C11b TaNi2 by MACE-MPA-0 (machine-learned potential) => mean atomic volume 13.4 Å3/atom [experiment: volume 13.11 Å³/atom (diffraction)]
In1 N1 P1 Sc1 (space group R3m) by PET-MAD-S 1.6+D3(BJ) (machine-learned potential) => mean atomic volume 19.4 Å3/atom